[PBEsol] Al2Au2Pr (P4/nmm, No. 129), +0.75% biaxial strain parallel to (110): lattice constant a = 4.364 Å, c lattice constant = 10.46 Å, theoretical density = 9.822 g/cm^3, mean distance to the closest neighbouring atom = 2.686 Å, shortest Au–neighbor distance in the first coordination shell = 2.489 Å, distance from Au to its farthest first-shell neighbor = 2.576 Å
[PBEsol] BaTi2SnO6 (R32), at 6 GPa: lattice constant a = 5.513 Å, c lattice constant = 13.49 Å, theoretical density = 6.280 g/cm^3, mean distance to the closest neighbouring atom = 2.094 Å, mean bond length between the Sn site and its 3 nearest neighbours = 2.633 Å
[PBEsol] Co2RuSi6 (Immm, No. 71), at a pressure of 10 GPa: lattice constant a = 3.717 Å, lattice constant b = 5.536 Å, c lattice constant = 11.04 Å, theoretical density = 5.661 g/cm^3, mean distance to the closest neighbouring atom = 2.283 Å, shortest Ru–neighbor distance in the first coordination shell = 2.395 Å
[PBE+D3(BJ)] WReS4 (Pm, No. 6), under uniaxial strain of -1.5% in the [100] direction: lattice constant a = 5.372 Å, lattice constant b = 3.139 Å, c lattice constant = 6.315 Å, theoretical density = 8.106 g/cm^3, mean distance to the closest neighbouring atom = 2.390 Å, shortest Re–neighbor distance in the first coordination shell = 2.373 Å
[PBEsol] Nb2Zr2HfN5 (I4mm, No. 107), at a pressure of 20 GPa: lattice constant a = 3.098 Å, c lattice constant = 21.95 Å, theoretical density = 9.724 g/cm^3, mean distance to the closest neighbouring atom = 2.175 Å, shortest Nb–neighbor distance in the first coordination shell = 2.191 Å, distance from Nb to its farthest first-shell neighbor = 2.218 Å
[PBE] GeSSe, ultrathin sheet: lattice constant a = 3.535 Å, mean distance to the closest neighbouring atom = 2.493 Å, geometric thickness (center to center of the outermost atoms) = 2.908 Å, shortest Ge–neighbor distance in the first coordination shell = 2.464 Å, distance from Ge to its farthest first-shell neighbor = 2.549 Å
[PBEsol] NiPdCo6 (Pm, No. 6), -1.5% biaxial strain parallel to (001): lattice constant a = 4.268 Å, lattice constant b = 2.463 Å, c lattice constant = 8.303 Å, theoretical density = 10.01 g/cm^3, mean distance to the closest neighbouring atom = 2.430 Å, shortest Co–neighbor distance in the first coordination shell = 2.408 Å
[PBE] ordered SnS0.8Se0.2 (Immm, No. 71), +2% biaxial strain parallel to (001): lattice constant a = 4.247 Å, lattice constant b = 6.016 Å, c lattice constant = 20.52 Å, theoretical density = 5.072 g/cm^3, mean distance to the closest neighbouring atom = 2.937 Å, shortest Se–neighbor distance in the first coordination shell = 3.008 Å
[PBE] BaNiOSe (Cmcm), +0.5% uniaxial strain along [100]: lattice constant a = 4.125 Å, lattice constant b = 12.78 Å, c lattice constant = 6.237 Å, theoretical density = 5.877 g/cm^3, mean distance to the closest neighbouring atom = 2.286 Å, shortest Se–neighbor distance in the first coordination shell = 2.356 Å
[PBEsol] VMo4Si10 (I4/mmm), -0.8% uniaxial strain along [001]: lattice constant a = 3.180 Å, c lattice constant = 38.78 Å, theoretical density = 6.058 g/cm^3, mean distance to the closest neighbouring atom = 2.557 Å, shortest V–neighbor distance in the first coordination shell = 2.532 Å, distance from V to its farthest first-shell neighbor = 2.564 Å
[PBEsol] ordered In0.5Ga0.5As0.5Sb0.5 (Pmm2, No. 25): lattice constant a = 4.285 Å, lattice constant b = 4.323 Å, c lattice constant = 6.132 Å, theoretical density = 5.573 g/cm^3, mean distance to the closest neighbouring atom = 2.582 Å
[LDA] Ta3HfSi4 (Pmma, No. 51), at a pressure of 1.5 GPa: lattice constant a = 3.542 Å, lattice constant b = 7.516 Å, c lattice constant = 9.300 Å, theoretical density = 11.18 g/cm^3, mean distance to the closest neighbouring atom = 2.578 Å, shortest Hf–neighbor distance in the first coordination shell = 2.620 Å
[PBE] trizinc diphosphide (Zn3P2) (Pn-3m, No. 224): lattice constant a = 5.705 Å, theoretical density = 4.616 g/cm^3, mean distance to the closest neighbouring atom = 2.470 Å, shortest P–neighbor distance in the first coordination shell = 2.470 Å, distance from P to its farthest first-shell neighbor = 2.470 Å [experiment: Zn3P2 (P42/nmc): density = 4.54 g/cm³ (300 K, X-ray)]
[PBE] ordered Ba0.5Sr0.5RuO3 (Amm2, No. 38), +0.75% biaxial strain parallel to (100): lattice constant a = 7.508 Å, lattice constant b = 3.306 Å, c lattice constant = 10.58 Å, theoretical density = 6.613 g/cm^3, mean distance to the closest neighbouring atom = 2.136 Å, shortest O–neighbor distance in the first coordination shell = 1.948 Å
[PBEsol] ReIrCu2As6 (R-3), at 4 GPa: lattice constant a = 6.108 Å, c lattice constant = 15.26 Å, theoretical density = 9.651 g/cm^3, mean distance to the closest neighbouring atom = 2.423 Å, mean bond length between the As site and its 3 nearest neighbours = 2.447 Å
[r2SCAN] Al2O3 (Pna21): lattice constant a = 4.836 Å, lattice constant b = 8.310 Å, c lattice constant = 8.938 Å, theoretical density = 3.771 g/cm^3, mean distance to the closest neighbouring atom = 1.797 Å, shortest O–neighbor distance in the first coordination shell = 1.741 Å [experiment: a = 4.844, b = 8.33, c = 8.955 Å (diffraction, on the paper's own axes), density = 3.72 g/cm³ (κ)]